DFT results

| compound | symmetry | system | theory | remark | result | expt. |
|---|---|---|---|---|---|---|
| GaAlNP | Cm | (010) surface, 7.0 Å film | PBE+D3 | doubtful: it includes the strain energy of another functional's geometry | surface energy 0.96 J/m^2 | - |
| willemite-II trisilicon tetranitride | I-43d | - | r2SCAN | - | incompressibility 274 GPa | Si3N4 (P63/m): bulk modulus = 270 GPa (equation of state) |
| rhombohedral Na4PBr | R-3m | tellurium replacing bromine, substitution level 1/4 | PBEsol | doubtful: the moment doesn't fit the electron count, so bands are partly filled on this k-mesh | total spin moment per cell 0.778 Bohr magnetons; largest local magnetic moment (spin contribution) 0.077 Bohr magnetons | - |
| orthorhombic NbHf2TiO8 | Pmmm | - | PBEsol | - | unit-cell edge length a 3.121 Å; cell length b 6.735 Å; c 6.758 Å; crystallographic density Dx 7.315 g/cc; average distance from each atom to its closest neighbor 2.024 Å; mean separation ⟨d⟩ between hafnium and its 6 closest neighbors 2.063 Å | - |
| α-quartz germanium(IV) oxide | - | neutral germanium vacancy defect, Ge-rich environment, 27 atoms per supercell | SevenNet-0+D3(BJ) (machine-learned potential) | - | defect formation enthalpy ΔHf 11.81 eV | - |
| NiCu | - | (001) film, about 8 Å thick ({311} on the underlying cubic axes) | PBE | - | vacuum work function 4.64 eV | - |
| orthorhombic PtZrGe2 | Pmma | - | MACE-MPA-0 (machine-learned potential) | - | incompressibility 124 GPa | - |
| orthorhombic CdYRbAs2 | Cmc2_1 | (010) face, t_film = 15.0 Å | PBE0@PBE | - | computed lowest direct bandgap 1.617 eV | - |